DFT results

compound & space group & system & functional & remark & result & measured \\
\hline
PdPt3Si4 & P-1 & -4.5% uniaxial strain along [100], other dimensions held & HSE & - & average DOS within approximately ±0.4 eV of the Fermi level 0.189 states/eV per atom; strain-induced change in total energy 31.32 meV atom⁻¹; σ_uniaxial (tensile > 0) -15.92 GPa & - \\
C6H6BFO2 & P21/c & under biaxial strain of +1% in the (010) plane & HSE06+D3 & - & electron band mass 2.78 m0 & - \\
β-krypton difluoride & P42/mnm & under an applied pressure of 2 GPa & GLLB-SC & doubtful & electron band mass 1.48 m0 & - \\
YCoAl4 & Cmcm & - & PBEsol+SOC & - & average DOS within approximately ±0.4 eV of the Fermi level 0.390 states/eV per atom & - \\
1T-platinum disulfide & P-3m1 & +2.25% shear, axes [11-20] and [0001] & HSE06+D3 & doubtful & electron band mass 0.32 m0 & - \\
SbAs3S4Te2 & Cm & on the lattice of SbGa3S4Te2 & M08-HX & - & theoretical minimum direct energy gap 3.186 eV & - \\
LaPtAu2 & C2/c & under an applied pressure of 1.5 GPa & r²SCAN & - & longest center-to-vertex distance in the Pt coordination polyhedron 3.102 Å; relative volume change -1.268 % & - \\
RuCu3Al5 & I-4m2 & uniaxially strained by +2.4% along [100], zero transverse strain & GGA-PBEsol & - & average DOS within approximately ±0.2 eV of the Fermi level 0.486 states/eV per atom; strain-induced change in total energy 4.703 meV atom⁻¹; σ_uniaxial (tensile > 0) 4.167 GPa & - \\
wurtzite indium nitride & - & under biaxial strain of +0.75% in the (0001) plane & GFN1-xTB (tight binding) & - & mean atomic volume 17.6 A^3/atom & unstrained InN (P63mc): volume 15.39 Å³/atom (diffraction) \\
C4H20B4Cl2N2O6 & P-1 & - & r2SCAN+D3(BJ) & - & mean atomic volume 9.3 A^3/atom & - \\
Ag4Cd2SnGeS8 & Pm & - & r2SCAN0 & - & theoretical band gap 2.50 eV & - \\
CuIn3As2S2 & P-4m2 & - & GGA-PBEsol & - & mean atomic volume 24.3 A^3/atom & - \\
BaPbHgO2Br2 & Cm & - & GGA-PBEsol & without LO-TO splitting & maximum zone-center phonon frequency (no LO-TO splitting) 560 1/cm & - \\
MnZrF6 & R-3 & - & GGA-PBEsol & - & mean atomic volume 17.3 A^3/atom & - \\
YSb2O4Cl & P4/mmm & - & HSE12 & - & theoretical minimum direct energy gap 2.736 eV & - \\
Ag2HgSnSTe3 & Cm & -1.6% biaxial strain in the (010) plane & evGW@r2SCAN & doubtful & theoretical band gap 0.22 eV & - \\
In5CN4 & I4/m & under biaxial strain of +2.25% in the (110) plane & GFN1-xTB (tight binding) & - & strain-induced change in total energy 10.76 meV atom⁻¹; mean in-plane stress σ_∥ (positive = tensile) 5.048 GPa & - \\
CuC2N3 & Pnma & -1% biaxial strain in the (001) plane & r²SCAN & - & lattice parameter along the a axis 15.21 Å; lattice parameter b 3.444 Å; c-axis lattice parameter 6.160 Å; density 2.669 g/cc; average nearest-neighbor distance 1.295 Å; minimum first-shell distance around Cu 1.804 Å & - \\
VAu7 & I4/mmm & in the VPd7 lattice & GGA-PBEsol & - & average nearest-neighbor distance 2.691 Å; Au-site bond length averaged over the 12 nearest neighbours 2.727 Å & - \\
zinc-blende cadmium oxide & - & - & DFT-LDA & doubtful: it includes the strain energy of another functional's geometry & energy relative to wurtzite 12.06 meV atom⁻¹ & - \\
Li2BeSiTe4 & P1 & - & GGA-PBEsol & - & electron band mass 0.49 m0 & - \\
Gd2CN2O2 & P-3m1 & (0001) biaxial strain, ε_∥ = +1.6%, ε_⊥ = 0 & HSE & - & largest atomic spin magnetic moment 6.847 μ_B & - \\
MoCo2NiSi5 & Cm & uniaxial [001] strain of +0.5% & r²SCAN & - & average DOS within approximately ±0.2 eV of the Fermi level 0.101 states/eV per atom; strain-induced change in total energy 0.260 meV atom⁻¹; σ_uniaxial (tensile > 0) 1.245 GPa & - \\
AlB2P3 & P63mc & - & MACE-MPA-0 (machine-learned potential) & - & mean atomic volume 14.2 A^3/atom & - \\
Cu3Se2 & R32 & - & r²SCAN & - & average DOS within approximately ±0.2 eV of the Fermi level 0.858 states/eV per atom & - \\
AlI2Br & C2/m & - & GLLB-SC & - & theoretical minimum direct energy gap 5.895 eV & - \\
α-O & C2/m & - & HSE06+D3 & - & electron band mass 2.17 m0 & - \\
Be3Zn4S5Se2 & R3m & - & GGA-PBEsol & - & hole eff. mass (directional harmonic avg.) 0.477 m0 & - \\
WAu3 & Pmmn & uniaxial [010] strain of +0.75% & BLYP & - & mean atomic volume 18.3 A^3/atom & - \\
Au4AgGa & Cmmm & - & GAM & - & formation energy from the elements -0.09 eV per atom & - \\
MgPb3Se2Te2 & Cmm2 & - & r²SCAN & - & mean atomic volume 31.6 A^3/atom & - \\
Cd2Zn4S5Te & P3 & under biaxial strain of -3% in the (0001) plane & r²SCAN & - & lattice parameter along the a axis 6.737 Å; c-axis lattice parameter 6.671 Å; density 4.903 g/cc; average nearest-neighbor distance 2.369 Å; minimum first-shell distance around Cd 2.506 Å; longest center-to-vertex distance in the Cd coordination polyhedron 2.780 Å & - \\